crystal	space group	case	functional	result	measured
VO2F	#1	-	DFT-r2SCAN	net magnetic moment 0.0 μB per atom	-
Nb5Mg3Ca	#129	-	DFT-r2SCAN	formation energy 0.0 eV per atom	-
HfAuBiTe4	#186	-	r2SCAN+rVV10	density 8.24 g/cm³; energy above competing phases 117 meV/atom; cohesive energy 3.70 eV/atom; states at Fermi level 0.45 per eV per atom	-
Hf7SiO16	#1	-	DFT-HSE06	computed band gap 6.1 eV	-
MoN4	#149	-	DFT-r2SCAN	density 3.53 g/cm³; energy above competing phases 432 meV/atom; cohesive energy 4.80 eV/atom; states at Fermi level 0.24 per eV per atom	-
Be3N2	#224	-	DFT-r2SCAN	volume 7 Å³ per atom	Be3N2 (Ia-3): volume = 6.75 Å³/atom (diffraction)
BiSb	#160	spin polarisation off	r2SCAN+rVV10	volume 33 Å³ per atom	-
BeLi2O2	#137	-	DFT-r2SCAN	formation energy -2.1 eV per atom	-
CoBiSrSbO6	#7	-	r2SCAN+U	largest atomic moment 2.62 μB; magnetisation 0.00 T; lead of parallel spins over the best other order -9 meV per magnetic atom	-
SnWO5	P-1	-	r2SCAN+rVV10	volume 12 Å³ per atom	-
IrInCoS4	#74	-	r2SCAN+rVV10	density 6.24 g/cm³; energy above competing phases 37 meV/atom; cohesive energy 4.50 eV/atom	-
SnHgNaK	#11	-	r2SCAN with spin-orbit coupling	inversion energy by r2SCAN (negative if inverted) 0.21 eV	-